Simulation summary

GW (G₀W₀@HSE06) run on AgAlS3Zn [Cm, No. 8], cell parameters taken from AgZnGaS3 finished: theoretical band gap Eg = 2.90 eV
HISS run on Cu3S2 [R32], on the lattice of Pd3S2 finished: theoretical band gap Eg = 0.00 eV
optB88-vdW run on Ga3NPBi [P1] finished: theoretical band gap Eg = 0.00 eV
evGW0@r²SCAN run on As3Ga2In4P3 [P3m1, No. 156], 4 GPa finished: theoretical band gap Eg = 1.13 eV
DD-r²SCANH run on CdSSeZn [Pm, No. 6] finished: theoretical band gap Eg = 2.50 eV; vs experiment: Cd0.5Zn0.5S0.5Se0.5 (wurtzite, P63mc): band gap = 2.45 eV (film, 300 K, optical transmission)
HSE run on La5Au [P4/mmm] finished: theoretical band gap Eg = 0.00 eV
HSE run on FeTe5 [C2/m, No. 12] (remark: doubtful) finished: theoretical band gap Eg = 0.00 eV
WC run on Ag6BiSb [Pmm2, No. 25] finished: theoretical band gap Eg = 0.00 eV
HSE run on LaO4Sr [Cm, No. 8], under biaxial strain of +2.25% in the (100) plane, other dimensions fixed finished: theoretical band gap Eg = 0.00 eV
v2-sregTM run on defect chalcopyrite manganese gallium selenide, -2.4% isotropic strain within the (001) plane finished: theoretical band gap Eg = 1.29 eV; vs experiment: MnGa2Se4 (I-4): optical gap = 2.5 eV (at 298 K, from a Tauc plot of absorption, on a single crystal)
PBE0-1/3+SOC run on CsF6Ge2Rb [Pm, No. 6], cell parameters taken from CsKGe2F6 finished: theoretical band gap Eg = 6.19 eV
r²SCAN run on beta-NaFeO2-type magnesium silicon nitride, ε = +2.4% along [100], all other strain components zero finished: theoretical band gap Eg = 4.50 eV; vs experiment: unstrained MgSiN2 (Pna21): band gap = 5.6 eV (X-ray emission and absorption)
WC run on Pt3RhZn4 [P4/mmm, No. 123] finished: theoretical band gap Eg = 0.00 eV
HISS run on Ga2S8Zn5 [I-4m2, No. 119] finished: theoretical band gap Eg = 3.56 eV
HSE03 run on BaIrSiO6 [P312], +2% uniaxial strain along [11-20], other dimensions held (remark: doubtful) finished: theoretical band gap Eg = 0.70 eV
HSE run on NbSi2Ti2 [P4/mbm, No. 127], ε_[110] = -1.5%, uniaxial finished: theoretical band gap Eg = 0.00 eV
r²SCANh run on Be2HgS4Zn [P-42m, No. 111] finished: theoretical band gap Eg = 2.94 eV
RS-DDH run on CdHgS3SeZn2 [Pm, No. 6], +2.4% isotropic strain within the (001) plane finished: theoretical band gap Eg = 1.58 eV
HSEsol run on Ag2TeY2 [P-6m2, No. 187] finished: theoretical band gap Eg = 0.00 eV
DFT-LDA run on Mg3ZrAu4 [Im-3m] finished: theoretical band gap Eg = 0.00 eV
HSE run on ordered Mg0.5Zn0.5O [P4/mmm, No. 123] finished: theoretical band gap Eg = 3.45 eV; vs experiment: Mg0.5Zn0.5O (alloy, P63mc): band gap = 4.5 eV (film)
GGA-PBEsol run on LiNSeSr2 [P4/mmm, No. 123] (remark: doubtful: the gap is so narrow that the bands may be crossed or inverted) finished: theoretical band gap Eg = 0.10 eV
GGA-PBEsol run on Hf2Ni [I4/mcm, No. 140] finished: theoretical band gap Eg = 0.00 eV; vs experiment: band gap = 0 eV (C16, a metal, no gap)
r²SCAN run on Al5Cu2Ru3 [P4/mmm, No. 123] finished: theoretical band gap Eg = 0.00 eV
HSE run on VMnGa [I4mm], +1.5% uniaxial strain along [001], other dimensions held finished: theoretical band gap Eg = 0.00 eV
HISS run on Al2P [P-3m1] finished: theoretical band gap Eg = 0.00 eV
GFN1-xTB (tight binding) run on Si11Sn [Pmm2, No. 25] (remark: doubtful: the gap is so narrow that the bands may be crossed or inverted) finished: theoretical band gap Eg = 0.10 eV
HSE run on AsNi5Si [P4/mmm, No. 123], ε = +1% along [001], all other strain components zero finished: theoretical band gap Eg = 0.00 eV
HSE run on Hg2MgTe4Zn [P-4m2, No. 115], cell parameters taken from CdHg2ZnTe4 finished: theoretical band gap Eg = 1.08 eV
r²SCANh run on NaGeN [P63mc] finished: theoretical band gap Eg = 2.75 eV
MS2 run on Ag2CdSiSe4 [I-42m], +1% uniaxial strain along [001], other dimensions held finished: theoretical band gap Eg = 0.66 eV
revPBE0 run on KNO2 [Imm2] finished: theoretical band gap Eg = 5.36 eV